With r²SCAN+rVV10, we obtain for Bi3TeS2 [P-3m1] (remark: without LO-TO splitting) a highest-frequency Γ mode without LO–TO splitting of 239 1/cm.
With PBEsol+U, we obtain for MgNi2O4 [I41/a] (remark: without LO-TO splitting) a highest-frequency Γ mode without LO–TO splitting of 651 1/cm.
With r²SCAN+U, we obtain for Rb2KCrF6 [Fm-3m] (remark: has imaginary modes; without LO-TO splitting) a highest-frequency Γ mode without LO–TO splitting of 553 1/cm.
With r²SCAN+rVV10, we obtain for AgAuAl2Te4 [I-42m] (remark: without LO-TO splitting) a highest-frequency Γ mode without LO–TO splitting of 339 1/cm.
With r2SCAN, we obtain for B2 ScCd [Pm-3m] (remark: without LO-TO splitting) a highest-frequency Γ mode without LO–TO splitting of 175 1/cm.
Calculations on Tb(HCO2)3 [R3m] with r2SCAN (remark: without LO-TO splitting) yield a highest-frequency Γ mode without LO–TO splitting of 3065 1/cm.
Calculations on MgCoTeO6 [P-31c] with r²SCAN+U (remark: without LO-TO splitting) yield a highest-frequency Γ mode without LO–TO splitting of 712 1/cm.
Calculations on YSb3O9 [P21/m] with r2SCAN (remark: without LO-TO splitting) yield a highest-frequency Γ mode without LO–TO splitting of 863 1/cm.
Calculations on PdH6C4O4 [P21/m] with r²SCAN+rVV10 (remark: has imaginary modes; without LO-TO splitting) yield a highest-frequency Γ mode without LO–TO splitting of 3181 1/cm.
Calculations on orthorhombic perovskite CaRuO3 with r2SCAN (remark: without LO-TO splitting) yield a highest-frequency Γ mode without LO–TO splitting of 616 1/cm.
With r²SCAN+rVV10, we obtain for Cs2Pd3S4 [Fmmm] (remark: without LO-TO splitting) a highest-frequency Γ mode without LO–TO splitting of 358 1/cm.
When MgNb2O6 (Pbcn) is measured, the highest zone-centre phonon is 906.8 cm⁻¹ (powder, doped, Raman). With r2SCAN, we obtain for MgNb2O6 [C2/m] (remark: has imaginary modes; without LO-TO splitting) a highest-frequency Γ mode without LO–TO splitting of 870 1/cm.